First-principles data

With HSE06@PBE, we obtain for beta-tridymite SiO2 [P63/mmc] a computed smallest direct gap of 7.208 eV. As measured, SiO2 (P42/mnm) has an optical gap of 8.75 eV (single crystal, 290 K, optical absorption threshold).